Computed values

At the DFT (r2SCAN) level, MgPt2Ni (Cmmm) (+6.75% shear strain between [010] and [100]) shows a net magnetic moment μ of 0.28 μB per atom.

At the hybrid DFT (HSE06) level, CrPb2SbO6 (C2/m) shows a net magnetic moment μ of 0.30 μB per atom.

At the PBEsol+SOC level, NbTiF6 (Fm-3m) (remark: doubtful: a missing or small moment may come from starting with too little spin, or none) shows a net magnetic moment μ of 0.04 μB per atom.

At the DFT (LDA) level, TiHfZn4 (F-43m) shows a net magnetic moment μ of 0.25 μB per atom.

At the r²SCAN+rVV10 level, Co7Ti (Fm-3m) (on the lattice of TiRh7) (remark: doubtful) shows a net magnetic moment μ of 1.38 μB per atom.

At the DFT (r2SCAN) level, ordered MnS0.25Te0.75 (R3m) (on the lattice of Zn4STe3) shows a net magnetic moment μ of 2.48 μB per atom.

According to PBEsol+SOC, Fe5SiAs (P4/mmm) has a net magnetic moment μ of 1.27 μB per atom.

According to r²SCAN+rVV10, MnScAsO (P4/nmm) (+1% biaxial strain in the (001) plane) has a net magnetic moment μ of 0.87 μB per atom.

According to v2-sregTM, NiSbO2 (C2221) (+3% uniaxial strain along [100]) has a net magnetic moment μ of 0.26 μB per atom.

According to PBEsol+U+SOC, InPd2Gd (Fm-3m) (-1% biaxial strain in the (001) plane) has a net magnetic moment μ of 1.80 μB per atom.

According to WC, Ti3Pt2Au (P4/mmm) (on the lattice of Sc3Pt2Au) has a net magnetic moment μ of 0.31 μB per atom.

At the DFT-PBEsol level, Ni5Ag3 (Cmmm) shows a net magnetic moment μ of 0.26 μB per atom.

At the hybrid DFT (HSE06) level, Fe3Ge (Fm-3m) shows a net magnetic moment μ of 2.15 μB per atom. In experiments on it, the saturation moment per atom is 1.323 μB (saturation magnetisation).

According to GAM, caesium hexafluoroosmate(V) (R-3) (+3% uniaxial strain along [1-100], other dimensions held) has a net magnetic moment μ of 0.38 μB per atom.

At the WC level, ordered V3Al0.5Ga0.5 (Pm-3) (on the lattice of V6AlSn) shows a net magnetic moment μ of 0.34 μB per atom.

According to LDA (VWN), IrFe5 (C2/m) has a net magnetic moment μ of 2.06 μB per atom.

According to DFT (r2SCAN), CuNiCo (Imm2) has a net magnetic moment μ of 0.86 μB per atom.

According to HISS, TiSc2Se4 (Cmmm) (on the lattice of Sc2HfSe4) has a net magnetic moment μ of 0.22 μB per atom.

According to revTPSS, RuNbK2O6 (P4/mmm) has a net magnetic moment μ of 0.11 μB per atom.

According to r²SCAN-L, Ti2Ta3CN4 (P-6m2) has a net magnetic moment μ of 0.13 μB per atom.

According to r²SCAN+D3(BJ), V3GeS8 (Immm) has a net magnetic moment μ of 0.26 μB per atom.

At the WC level, PtVHf2 (Fm-3m) shows a net magnetic moment μ of 0.26 μB per atom.

According to DFT (r2SCAN), FeSrF6 (R-3) (remark: doubtful: two programs disagree under PBEsol) has a net magnetic moment μ of 0.50 μB per atom.

At the DFT (r2SCAN) level, Cs2NiF5 (P4/mmm) shows a net magnetic moment μ of 0.00 μB per atom.